Simulation summary

Calculations on Ruddlesden-Popper BaGd2Mn2O7 [P42/mnm, no. 136] with r2SCAN+U yield a volume of 12.9 A^3/atom. Experiment gives it a volume of 13.17 Å³/atom (diffraction).